Zr$_{5}$In$_{3}$ (Cmmm, #65), on the lattice of Ti5In3; r2SCAN (remark: without LO-TO splitting); highest Γ-point phonon frequency: 269 cm⁻¹
mercury selenide (R3m, #160); r2SCAN (remark: without LO-TO splitting); highest Γ-point phonon frequency: 175 cm⁻¹ [experimental value: HgSe (F-43m): highest zone-centre phonon = 132 cm⁻¹ (far-infrared reflectivity)]
copper germanium selenide (P31m, #157); PET-OMat-S (machine-learned potential) (remark: without LO-TO splitting); highest Γ-point phonon frequency: 226 cm⁻¹
BaSrPdAg (Amm2), +2% biaxial strain in the (001) plane; r2SCAN (remark: without LO-TO splitting); highest Γ-point phonon frequency: 123 cm⁻¹